crystal	symmetry	case	measured	method	result
boron nitride (BN)	Fmm2, orthorhombic	pressurized to 4 GPa	BN (hexagonal (h-BN), P63/mmc): smallest direct gap = 6.45 eV (film, doped, 300 K, photocurrent excitation spectroscopy)	HSE06	calculated minimum vertical band gap 5.900 eV
FeAg	P4/mmm, tetragonal	-	-	MACE-MPA-0 (machine-learned potential)	wavenumber of the lowest-lying optical phonon at the Brillouin zone centre (negative if imaginary) 130.8 cm-1